Computed values

* Pb (Fm-3m), mu star: 0.09: linear response in r²SCAN electron-phonon coupling λ in r2SCAN 1.63 [measured: electron–phonon coupling constant 1.55 (inversion of superconducting tunnelling spectra)]